Calculated properties

Q: What does PET-OMat-S (machine-learned potential) give for BaAg3In (I4mm)?
A: The volume per atom is 27.1 A^3/atom.

Q: What does PBEsol give for Co8AlB3 (P422)?
A: The volume per atom is 9.1 A^3/atom.

Task: estimate the r2SCAN result for TiCoGe2 (P4/nmm).
Answer: volume per atom 14.3 A^3/atom

Q: What does r2SCAN+D3(BJ)-ATM give for HfPt2S6 (R-3)?
A: The volume per atom is 20.7 A^3/atom.

Q: What does rev-vdW-DF2 give for Pd2SiGeSe6 (Cm)?
A: The volume per atom is 24.2 A^3/atom.

Q: What does SevenNet-0 (machine-learned potential) give for Ag2PdO2 (Immm)?
A: The volume per atom is 14.4 A^3/atom.
Measurements on it find a volume of 13.56 Å³/atom (diffraction).

Task: estimate the HSE06+D3 result for Hf3S5Te (P31m).
Answer: volume per atom 24.6 A^3/atom

Q: What does GFN1-xTB (tight binding) give for ordered Sn0.2Si0.8 (Imm2)?
A: The volume per atom is 23.6 A^3/atom.